GGA-PBEsol predicts that VRuBi in F-43m has a shear modulus (Hill average) of 25.07 GPa, a Young's modulus (Hill average) of 71.46 GPa, an elastic constant C11 of 223.6 GPa, an elastic constant C12 of 126.6 GPa and an elastic constant C44 of 15.58 GPa.

GGA-PBEsol gives Cu2ZnSiSe2Te2 in Fmm2, #42 (+1% uniaxial strain parallel to [001]) an energy relative to the unstrained cell of 0.345 meV/atom and a uniaxial stress, positive in tension of 0.480 GPa.

MACE-MPA-0 (machine-learned potential) gives ZnGa2O4 in Cmcm a lowest optical phonon at the zone centre (negative if imaginary) of -40.69 cm⁻¹.

HSE gives AlB2N3 in I-4m2, #119 (+1% (001) biaxial strain, out-of-plane dimension fixed) a calculated band gap of 4.59 eV.

DD-RSH-CAM predicts that Al3BN4 in P-43m, #215 (+1% (110) biaxial strain, out-of-plane dimension fixed) has a calculated smallest direct gap of 5.450 eV.

r²SCAN predicts that Ti2Ru in I4/mmm, #139 has a resistivity from phonons at 300 K (in the basal plane) of 18.02 μΩ cm, a resistivity from phonons at 300 K (along c) of 52.62 μΩ cm, an electron-phonon coupling constant λ of 0.451 and an electrons' mean free path at 300 K of 4.600 nm.

MGGAC predicts that KLi2LaP2 in P-3m1, #164 has a mean electron mass of 0.88 m_e.

HSE predicts that YGeNO2 in Imma, #74 has a volume of 10.6 Å³/atom.

HSE predicts that CdIn4Sb4S in R3m, #160 has a calculated band gap of 0.27 eV.

PET-OMAD-S (machine-learned potential) predicts that CdAs2 in Pna21 has an energy of formation of -0.02 eV/atom. Measurements on CdAs2 (I4122) find a formation enthalpy of -23.4 kJ/mol (emf of a molten-salt cell).

GGA-PBEsol gives Mg3Zn4Te7 in R3m (remark: without LO-TO splitting) a top optical phonon of 292 cm-1.

GGA-PBEsol gives V2MoPd in P4/mmm, #123 a resistivity times mean free path, ρλ (mean over directions) of 7.502 10⁻¹⁶ Ω m², a resistivity times mean free path, ρλ (in the basal plane) of 7.423 10⁻¹⁶ Ω m², a resistivity times mean free path, ρλ (along c) of 7.666 10⁻¹⁶ Ω m², a Poisson's ratio (Hill average) of 0.351, a longitudinal speed of sound in a polycrystal of 5.925 km/s and a transverse speed of sound in a polycrystal of 2.842 km/s.

HSE gives Li2CrOBr5 in Cm, #8 a calculated band gap of 2.06 eV.

r²SCAN gives ordered Sr0.5Ca0.5N2 in C2, #5 an energy of formation of -0.61 eV/atom.

HSE gives La4O in Pm-3m, #221 (ε_biax = -2.4% in the (110) plane) a density of states within about 0.2 eV of the Fermi level of 0.931 states/eV per atom, an energy relative to the unstrained cell of 9.242 meV/atom and a mean in-plane stress, positive in tension of -2.254 GPa.

r2SCAN+D4 predicts that Hg2Mg4S3Se3 in P3m1, #156 (remark: doubtful: it includes the strain energy of another functional's geometry) has an energy of formation of -1.11 eV/atom.